Simulation summary

r2SCAN+SOC predicts that N-site Se in WC-type TaN (1 in 18) has an average DOS within approximately ±0.4 eV of the Fermi level of 0.085 states/eV per atom.
r2SCAN gives a (111) film of PtNi3 (about 8 Å thick, with Mn for the outermost Pt) an average DOS within approximately ±0.2 eV of the Fermi level of 0.863 states/eV per atom, a near-E_F spin polarization of -66.87 % and a maximum local spin moment of 3.937 Bohr magnetons.
r2SCAN predicts that the (110) surface of ScTaMnCo (space group P4mm) (4.3 Å film) (remark: doubtful) has a work function φ of 3.75 eV.
PBE predicts that the (110) surface of AgSe (space group F-43m) (6.2 Å film) has a work function φ of 5.69 eV.
RPBE gives a (101) surface slab of PdPt (about 11 Å thick ({111} on the underlying cubic axes), with Au for the outermost Pd) a work function φ of 5.29 eV.
PBEsol gives SiGeO4 (space group #186) (remark: doubtful: it includes the strain energy of another functional's geometry) an energy of mixing ΔE_mix (reference states: SiO2 and GeO2, both in space group P63/mmc) of 3.903 meV atom⁻¹.
r2SCAN predicts that a GaAl2Sb2As(1 0 0) slab (space group #44) (8.6 Å film) has a CBM depth below vacuum of 4.02 eV.
Measurements on Pt (Fm-3m) find a mean surface energy of 2.49 J/m² (by extrapolating the liquid's surface tension to 0 K). CHGNet 0.3.0 (machine-learned potential) predicts that the (001) surface of Pt (space group Fm-3m) (7.8 Å film) has a surface energy σ of 1.28 J/m².
LDA (VWN) predicts that an atomically thin sheet of HfSSe (space group #11) (2 layers) has a calculated E_g (direct) of 0.578 eV.
Measurements on BN (cubic, F-43m) find an electron affinity of -0.3 eV. HSE06@PBE gives an atomically thin sheet of r-BN (space group #160) (5 layers) (remark: doubtful) a CBM depth below vacuum of 0.89 eV.
PBE+D3 predicts that O-site F in MgZnO2 (space group #166) (1 in 14) (remark: doubtful: it includes the strain energy of another functional's geometry) has a substitution energy of 1.06 eV.
PET-OMat-S+D3(BJ) (machine-learned potential) predicts that CdZnTe2 (space group #156) has a cell volume per atom of 31.4 Å3/atom.